| Formula | Space group | Case | Functional | Remark | Result | experiment |
|---|---|---|---|---|---|---|
| La₄AgAuCu₂Se₈ | P2 | +1.5% uniaxial strain along [010] | PET-OMat-S (machine-learned potential) | - | strain-induced change in total energy 0.535 meV/atom; applied uniaxial stress (σ > 0 for tension) 0.469 GPa | - |
| gold dioxide | Fmmm | started as Fmmm (form 1) | rev-vdW-DF2 | - | N(E) within ~0.2 eV of EF 0.798 states/eV per atom; average vF 2.386 10⁵ m/s | - |
| W₂CoPt | Pmm2 | at 4 GPa | LDA | - | N(E) within ~0.2 eV of EF 0.547 states/eV per atom; average vF 4.633 10⁵ m/s | - |
| β-In2Se3 | R-3m | +3% biaxial strain in the (0001) plane | PBE+D3(BJ) | - | strain component in the direction normal to (0001) -3.272 % | - |
| AlB₃N₂P₂ | Cm | - | rev-vdW-DF2 | - | theoretical density 3.059 g/cm3; mean nearest-neighbour distance 1.750 angstrom; unit-cell parameter a 11.30 angstrom; b lattice parameter 3.047 angstrom; unit cell dimension c 5.310 angstrom; conventional unit cell angle β 117.5 ° | - |
| tungsten sulfoselenide | P6̄m2 | -0.75% uniaxial strain along [11-20] | SevenNet-0+D3(BJ) (machine-learned potential) | - | strain-induced change in total energy 0.363 meV/atom; applied uniaxial stress (σ > 0 for tension) -0.832 GPa | - |
| Sc₂GaN₃ | P3̄m1 | +1.2% biaxial strain in the (0001) plane | r²SCAN | - | theoretical minimum vertical band gap 2.433 eV | - |
| GaAlO₃ | R3 | +3% biaxial strain in the (0001) plane | PET-OMat-S (machine-learned potential) | - | volume 10.4 Å^3/atom | - |
| niobium oxytrichloride | P4̄2₁m | +2.4% uniaxial strain along [100] | r2SCAN+D3(BJ) | - | strain-induced change in total energy 0.281 meV/atom; applied uniaxial stress (σ > 0 for tension) 0.268 GPa | - |
| In₃GaSe₃S | P3m1 | +3% biaxial strain in the (0001) plane, other dimensions held | PBE+D3(BJ) | - | frequency of the lowest Γ-point optical mode (negative values denote imaginary frequencies) 17.09 cm⁻¹ | - |
| Sr₂HfTiO₆ | C2/m | - | r²SCAN | - | ⟨dNN⟩ (Ti site, 6-fold coordination) 1.968 angstrom | - |
| Ge3C | P-4m2 | +2.4% biaxial strain in the (110) plane | GGA-PBEsol | - | theoretical band gap Eg 0.00 eV | - |
| Sc₂YN₃ | I4/mmm | +0.8% biaxial strain in the (001) plane | GGA-PBEsol | - | strain component in the direction normal to (001) -0.379 % | - |
| rocksalt niobium nitride | - | - | r²SCAN | - | Hill-averaged Poisson ratio 0.313; isotropic aggregate VP 7.846 km s⁻¹; vt (polycrystal) 4.093 km s⁻¹; Debye temperature from elastic wave velocities 618.1 K | Poisson's ratio = 0.26 (sound velocity), Debye temperature = 363 K (calorimetric, heat capacity); NbN (hexagonal epsilon-NbN, P63/mmc): longitudinal speed of sound = 8.77 km/s (ceramic, 300 K, ultrasonic interferometry), transverse speed of sound = 4.91 km/s (ceramic, 300 K, ultrasonic interferometry) |
| InGaAl2Sb4 | R3m | - | GGA-PBEsol | - | formation energy per atom -0.09 eV atom⁻¹ | - |
| MgCd₃Zn₃Se₇ | R3m | +4.5% biaxial strain in the (0001) plane | GGA-PBEsol | - | theoretical minimum vertical band gap 0.706 eV | - |
| Ag2Cl | P-3m1 | - | PET-OMat-S (machine-learned potential) | - | volume 20.0 Å^3/atom | - |
| w-indium nitride | - | - | GGA-PBEsol | without LO-TO splitting | highest phonon wavenumber at q = 0 (without LO–TO splitting) 560 cm⁻¹ | InN (F-43m): highest zone-centre phonon = 457 cm⁻¹ (film, Raman scattering) |
| InBNSb | P3m1 | - | r²SCAN | - | bulk modulus B 97 GPa | - |
| ZrTi2SnS8 | C2/m | - | r2SCAN+rVV10 | doubtful: it includes the strain energy of another functional's geometry | formation energy per atom -1.33 eV atom⁻¹ | - |
| TaW | Pm3̄m | - | EAM (force field) | - | isotropic aggregate VP 4.590 km s⁻¹; vt (polycrystal) 2.390 km s⁻¹; Debye temperature from elastic wave velocities 311.1 K | - |
| CrTi₄NbN₆ | P3̄m1 | - | GGA-PBEsol | - | net magnetic moment μ 0.17 μB/atom | - |
| NbMoN₂ | P3̄m1 | - | LDA | - | N(E) within ~0.2 eV of EF 0.403 states/eV per atom; average vF 5.981 10⁵ m/s | - |
| InSe | - | sheet | HSE | - | theoretical band gap Eg 2.48 eV | - |
| VSnS₄ | P3m1 | - | PBE+D3(BJ) | - | volume 19.9 Å^3/atom | - |
| WRu₃O₈ | Pmmm | +0.5% biaxial strain in the (001) plane | LDA | - | N(E) within ~0.4 eV of EF 0.704 states/eV per atom; strain-induced change in total energy 1.090 meV/atom; average in-plane stress (σxx + σyy)/2 (tensile > 0) 3.321 GPa | - |
| L12 triiron aluminide | Pm3̄m | spins alternating (111) planes | LDA | doubtful: it includes the strain energy of another functional's geometry | ΔE relative to the FM-initialized calculation 177.9 meV per Fe atom | - |
| Pb2CuO2Br | R-3m | - | MACE-MPA-0 (machine-learned potential) | - | frequency of the lowest Γ-point optical mode (negative values denote imaginary frequencies) 27.68 cm⁻¹ | - |
| In₂GeHfO₇ | Cm | +1.5% biaxial strain in the (001) plane | GGA-PBE | - | strain-induced change in total energy 3.688 meV/atom; average in-plane stress (σxx + σyy)/2 (tensile > 0) 2.635 GPa | - |
| AlCu | P4/mmm | -2% biaxial strain in the (110) plane | GGA-PBE | - | strain component in the direction normal to (110) 1.097 % | - |
| Mg₂AgCd | Fm3̄m | at 8 GPa | GGA-PBEsol | - | frequency of the lowest Γ-point optical mode (negative values denote imaginary frequencies) 102.5 cm⁻¹ | - |
| crednerite CuMnO₂ | - | +0.75% uniaxial strain along [010] | GGA-PBEsol | - | max. atomic spin moment ms 3.215 μ_B; strain-induced change in total energy 0.296 meV/atom | unstrained CuMnO2 (C2/m): ordered moment = 3.03 μB (for Mn, 4 K, neutron powder diffraction) |